N3TiVZr [P3m1, #156], (11-20) surface, 9.1 Å thin film
functional: r²SCAN
electron affinity: 2.79 eV

ordered W0.5Mo0.5S2 [C2/m, #12], isolated sheet, 2L
functional: PBE+D3(BJ)
electron affinity: 4.14 eV

WMoSe4 [Pmma], sheet, 1 layer
functional: vdW-DF-cx
electron affinity: 3.80 eV

ordered Sc2Se0.5S2.5, V_S^× (site 3 of 5) in a sheet, 30-atom supercell
functional: HSE06
remark: doubtful
electron affinity: 4.85 eV

ordered In0.5Al0.5Sb [P3m1, #156], (11-20) surface, 4.5 Å thin film
functional: r2SCAN+D4
electron affinity: 3.72 eV

As2Ga3P [Imm2, #44], (010) surface, 12.0 Å thin film
functional: HSE06@PBE
electron affinity: 3.71 eV

aluminum arsenide, (110) surface, 4.1 Å thin film
functional: PBE+D3(BJ)
electron affinity: 3.74 eV
measured: AlAs (zincblende, F-43m): electron affinity 3.5 eV (298 K)

zirconium nitride chloride [R-3m, #166], isolated sheet, 1L nanosheet
functional: GGA-PBEsol
electron affinity: 4.81 eV

ordered W0.5Mo0.5Te2 [Cm, #8], isolated sheet, 2L
functional: LDA
remark: doubtful
electron affinity: 4.08 eV

BiSSbTe2 [R3m, #160], isolated sheet, 1L nanosheet
functional: PBE+D3(BJ)
remark: doubtful
electron affinity: 4.23 eV

M'-YTaO4 [P2/c], (010) surface, 10.8 Å film
functional: HSE06@PBE
electron affinity: 2.77 eV

ordered Mg0.8Cd0.2O [Immm, #71], (010) surface, 6.5 Å thin film
functional: PBE+D3
electron affinity: 2.48 eV

ordered Ge0.5Si0.5O2 [P2/c, #13], (001) surface, 9.3 Å thin film
functional: HSE06@PBE
electron affinity: 3.37 eV

ordered KCl0.5Br0.5 [R-3m, #166], (11-20) surface, 6.8 Å thin film
functional: HSE06@PBE
electron affinity: 1.42 eV

monoclinic ClKO3, (010) surface, 8.4 Å thin film
functional: revTPSS
electron affinity: 1.12 eV

2H-WSSe [P63mc], sheet, 3 layers
functional: LDA
remark: doubtful
electron affinity: 3.62 eV

In4SSeTe2 [Pm, #6], isolated sheet, 2L
functional: PBE+D3(BJ)
electron affinity: 4.38 eV

Bi2SnTe4, isolated sheet
functional: GGA-PBEsol
electron affinity: 4.38 eV

AlAs2In2P [Cm, #8], (010) surface, 6.2 Å thin film
functional: RPBE
electron affinity: 4.49 eV

CN4Si2 [Aea2, #41], (100) surface, 8.3 Å thin film
functional: GGA-PBEsol
electron affinity: 2.97 eV

GaInPSb [R3m, #160], (11-20) surface, 6.4 Å thin film
functional: GGA-PBE
electron affinity: 4.65 eV

GaInS3 [Cm, #8], (010) surface, 3.8 Å thin film
functional: GGA-PBE
electron affinity: 3.94 eV

orthorhombic germanium monosulfide, isolated sheet, 3L
functional: HSE06@PBE
electron affinity: 3.27 eV
measured: GeS (Pnma): electron affinity 4.11 eV (photoemission ionisation energy minus band gap)

ordered K0.8Na0.2Cl [I4/m, #87], (001) surface, 12.3 Å thin film
functional: GGA-PBEsol
electron affinity: 1.28 eV

β-GaInO3, (100) surface, 19.1 Å thin film
functional: GGA-PBEsol
electron affinity: 4.94 eV

α-tin selenide [Pnma, #62], isolated sheet, 3L
functional: HSE06
electron affinity: 3.52 eV
measured: SnSe (orthorhombic (GeS-type, Pnma)): electron affinity 4.03 eV ((100) face, photoemission plus optical absorption)

BiGe2Sb3Te8 [Cm, #8], isolated sheet, 1L nanosheet
functional: optB88-vdW
remark: doubtful
electron affinity: 4.23 eV

niobium pentoxide [Pmmn, #59], (010) surface, 19.3 Å thin film
functional: HSE06@PBE
electron affinity: 3.83 eV
measured: Nb2O5 (phase not stated): electron affinity 4.25 eV (from conduction band minimum versus vacuum)

Mo2S3Se3W [Cm, #8], isolated sheet, 2L
functional: optB86b-vdW
remark: doubtful
electron affinity: 3.94 eV

Bi2Sb2Se3Te3, Te_Se^× (next to 3 Bi and 3 Sb) in a sheet, 20-atom supercell
functional: GGA-PBE
remark: doubtful
electron affinity: 4.85 eV

diamond (carbon), (111) surface, 10.3 Å slab, dangling bonds saturated with H
functional: r²SCAN
electron affinity: 0.44 eV

alpha-lithium antimonide, (0001) surface, 8.3 Å thin film
functional: GGA-PBE
electron affinity: 2.02 eV
measured: Li3Sb (hexagonal, P63/mmc): electron affinity 2.9 eV (n-type photocathode)